{"formula": "Ba₆PtSb₂N", "sg": "P2₁/c, monoclinic", "xc": "r²SCAN+rVV10", "V/N [Å3/atom]": 36.8}
{"formula": "ScMn₂Pd₅", "sg": "I4/mmm, tetragonal", "xc": "r²SCAN", "V/N [Å3/atom]": 15.3}
{"formula": "Zr₂Ru₅Si₃", "sg": "Cmc2₁, orthorhombic", "xc": "r²SCAN", "V/N [Å3/atom]": 14.8}
{"formula": "PbCoTc₂O₈", "sg": "C2/m, monoclinic", "xc": "r²SCAN+U", "V/N [Å3/atom]": 15.6}
{"formula": "YMnNiSi₂", "sg": "I4̄m2, tetragonal", "xc": "r²SCAN", "V/N [Å3/atom]": 15.8}
{"formula": "La₂Pd₂Pt₆Sb", "sg": "Amm2, orthorhombic", "xc": "r²SCAN", "V/N [Å3/atom]": 19.9}
{"formula": "Y₃Mg₃Ir₂Ga", "sg": "P6̄2m, hexagonal", "xc": "r²SCAN", "V/N [Å3/atom]": 21.0}
{"formula": "TiNiAs₂", "sg": "Pnma, orthorhombic", "xc": "r²SCAN", "V/N [Å3/atom]": 15.1}
{"formula": "FeNi₃Ga₂", "sg": "P3̄m1, trigonal", "xc": "r²SCAN", "V/N [Å3/atom]": 11.7}
{"formula": "Ba3Rh8B6", "sg": "Fmmm", "xc": "r²SCAN", "V/N [Å3/atom]": 14.7}
{"formula": "quadruple perovskite YCu₃Co₄O₁₂", "xc": "r²SCAN+U", "V/N [Å3/atom]": 8.9}
{"formula": "CuNiF₄", "sg": "Pc, monoclinic", "xc": "r²SCAN+U", "V/N [Å3/atom]": 11.1}
{"formula": "trigonal dilithium hexafluorozirconate", "xc": "r²SCAN", "V/N [Å3/atom]": 10.9, "measured": "volume = 11.09 Å³/atom (diffraction)"}
{"formula": "AmCd₃P₃", "sg": "P6₃/mmc, hexagonal", "xc": "r²SCAN", "V/N [Å3/atom]": 23.4}
{"formula": "In2H2Te2SO11", "sg": "C2/c", "xc": "r²SCAN+rVV10", "V/N [Å3/atom]": 12.9, "measured": "volume = 13.00 Å³/atom (293 K, diffraction)"}
{"formula": "Sr2GeSe4", "sg": "P21", "xc": "r²SCAN+rVV10", "V/N [Å3/atom]": 28.4, "measured": "Sr2GeSe4 (Ama2): volume = 28.70 Å³/atom (diffraction)"}
{"formula": "Cs₂Pu₃O₈(TeO₃)₂", "sg": "P1̄, triclinic", "xc": "r²SCAN+U", "V/N [Å3/atom]": 19.4}
{"formula": "Sr₂YGaTe₅", "sg": "Cmc2₁, orthorhombic", "xc": "r²SCAN+rVV10", "V/N [Å3/atom]": 33.0}
{"formula": "Cr₄SnSe₈", "sg": "R3̄m, rhombohedral", "xc": "r²SCAN", "V/N [Å3/atom]": 23.1}
{"formula": "Ni8Rh6Zn", "sg": "P-1", "xc": "r²SCAN", "V/N [Å3/atom]": 12.2}
{"formula": "K₄PH", "sg": "C2/c, monoclinic", "xc": "r²SCAN+rVV10", "V/N [Å3/atom]": 34.8}
{"formula": "Mg₃Au₁₂Ga", "sg": "P4/mmm, tetragonal", "xc": "r²SCAN", "V/N [Å3/atom]": 17.3}
{"formula": "SrNi4In", "sg": "F-43m", "xc": "r²SCAN", "V/N [Å3/atom]": 15.1}
{"formula": "Ca₂LaTi₂O₇", "sg": "I4/mmm, tetragonal", "xc": "r²SCAN+U", "V/N [Å3/atom]": 12.4}
{"formula": "Pd13Cu3", "sg": "Amm2", "xc": "r²SCAN", "V/N [Å3/atom]": 14.4}
{"formula": "VRuIrGa", "sg": "F-43m", "xc": "r²SCAN", "V/N [Å3/atom]": 13.6}
{"formula": "NbRhZn", "sg": "P6₃/mmc, hexagonal", "xc": "r²SCAN", "V/N [Å3/atom]": 14.9}
{"formula": "SrPd₂Ga₃", "sg": "P6/mmm, hexagonal", "xc": "r²SCAN", "V/N [Å3/atom]": 18.6}
{"formula": "Zn₂NiSbO₆", "sg": "P2₁/m, monoclinic", "xc": "r²SCAN+U", "V/N [Å3/atom]": 10.2}
{"formula": "LaRu2B6", "sg": "Immm", "xc": "r²SCAN", "V/N [Å3/atom]": 10.3}
{"formula": "CuFeCrS4", "sg": "P4122", "xc": "r²SCAN", "V/N [Å3/atom]": 16.4}
{"formula": "Na₆MoAs₄", "sg": "P6₃mc, hexagonal", "xc": "r²SCAN+rVV10", "V/N [Å3/atom]": 24.7}